Compound, Space group, Case, Method, V/N [Å³/atom], lab value
tetragonal Ba2HfZrO6 (barium hafnium zirconium oxide), P4/mmm, +2.25% uniaxial strain along [001], DFT (PBE), 15.2, -
tetragonal intermetallic TaWCo6, P4/mmm, -1.2% biaxial strain in the (001) plane, DFT (PBEsol), 11.2, -
trigonal MgZnO2 (magnesium zinc oxide), P3m1, +1% biaxial strain in the (0001) plane, DFT (PBEsol), 11.9, -
rock-salt SnTe, Fm-3m, -2% biaxial strain in the (110) plane, PBE+SOC, 32.5, unstrained SnTe (Fm-3m): volume = 31.45 Å³/atom (diffraction)